{"compound": "orthorhombic CsMnAuTe2", "space_group": "Cmme", "method": "r2SCAN+rVV10", "volume per atom [Å³ per atom]": 33.5}
{"compound": "cubic Ca3AsI3", "space_group": "Pm-3m", "method": "HSE06+D3", "volume per atom [Å³ per atom]": 32.6}
{"compound": "tetragonal ScSiS", "space_group": "P4/nmm", "method": "PBEsol", "volume per atom [Å³ per atom]": 16.7}
{"compound": "orthorhombic titanium dioxide (TiO2)", "space_group": "Pnma", "method": "r2SCAN", "volume per atom [Å³ per atom]": 9.8, "measured": "volume 11.43 Å³/atom (diffraction)"}
{"compound": "Na6Li2Hg", "space_group": "P4/nmm", "method": "r2SCAN", "volume per atom [Å³ per atom]": 30.3}
{"compound": "monoclinic CsLa(CN2)2", "space_group": "C2", "method": "r2SCAN", "volume per atom [Å³ per atom]": 19.6}
{"compound": "Ca4C3H4", "space_group": "C2/m", "method": "r2SCAN+rVV10", "volume per atom [Å³ per atom]": 13.5}
{"compound": "triclinic BaGe3Se6", "space_group": "P1", "method": "r2SCAN+rVV10", "volume per atom [Å³ per atom]": 27.9}